With DFT (PBEsol), we obtain for CrZrHfN3 [P3m1] a density of states within about 0.4 eV of the Fermi level of 0.287 states/eV per atom and a largest spin moment on one atom of 1.832 μB.
With PBE0@PBE, we obtain for barium strontium hafnium oxide (Ba₂SrHf₃O₉) [P4/mmm] a calculated smallest direct gap of 6.328 eV.
Calculations on a 2D sheet of tin platinum telluride (SnPtTe₄) (in-plane εxx = εyy = +1.2%) with MACE-MPA-0 (machine-learned potential) yield an energy relative to the unstrained cell of 2.342 meV/atom and a mean in-plane stress, positive in tension of 0.642 N/m.
Calculations on ordered Mg₀.₅Zn₀.₅S [P3m1] with revPBE yield a lowest optical phonon at the zone centre (negative if imaginary) of 83.96 cm⁻¹.
With DFT (PBEsol), we obtain for BaTiO₂S [Pmm2] (remark: doubtful) a longest distance from Ba to its first shell of neighbours of 3.186 Å.
With DFT (PBE), we obtain for MnSiO₄ [Cmmm] a longest distance from Mn to its first shell of neighbours of 1.940 Å.
With GFN1-xTB (tight binding), we obtain for ordered Ga₀.₈Al₀.₂As [I4̄m2] a volume of 23.5 Å³ per atom.
Calculations on ordered ZnSe₀.₄Te₀.₆ [R3m] (biaxial ε∥ = -2.4%, (0001) plane) with DFT (PBEsol) yield a volume of 24.9 Å³ per atom.
Calculations on InBSb₂ [P4̄m2] (biaxial ε∥ = -1%, (001) plane) with DFT (PBE) (remark: without LO-TO splitting) yield a highest zone-center phonon of 479 cm⁻¹.
With DFT (PBEsol), we obtain for intermetallic Li₂SrGa₂ [I4/mmm] (biaxial ε∥ = +3%, (001) plane) (remark: without LO-TO splitting) a highest zone-center phonon of 331 cm⁻¹.
In experiments on unstrained CuO (monoclinic (tenorite), C2/c), the highest zone-centre phonon is 625 cm⁻¹ (powder, 300 K, Raman spectroscopy). With PET-OMAD-S (machine-learned potential), we obtain for copper oxide (CuO) [P4₂/mmc] (fixed AgO cell) (remark: without LO-TO splitting) a highest zone-center phonon of 336 cm⁻¹.
Calculations on tantalum telluride (TaTe₄) [P4/mcc] with PET-OMAD-S (machine-learned potential) yield a bulk modulus of 34 GPa.
With DFT (PBE), we obtain for CoNiGeSi [Pmn2₁] (under uniaxial strain of +1.2% in the [010] direction) a density of states within about 0.2 eV of the Fermi level of 0.411 states/eV per atom, an energy relative to the unstrained cell of 0.603 meV/atom and a uniaxial stress, positive in tension of 1.153 GPa.
With r2SCAN meta-GGA, we obtain for In [Im3̄m] a density of states within about 0.2 eV of the Fermi level of 0.437 states/eV per atom, a mean Fermi velocity of 15.84 10⁵ m/s, an elastic constant C11 of 40.52 GPa, an elastic constant C12 of 45.41 GPa and an elastic constant C44 of 6.67 GPa.
With PBE0@PBE, we obtain for ZnI₂O₆ [P2₁] ((001)-plane biaxial strain: +1.5%, cell clamped out of plane) a calculated smallest direct gap of 5.705 eV.
Calculations on Ga3AlO6 [Cm] (at 2 GPa) with DFT (PBE) yield a longest distance from Al to its first shell of neighbours of 1.817 Å and a change in volume of -1.213 %.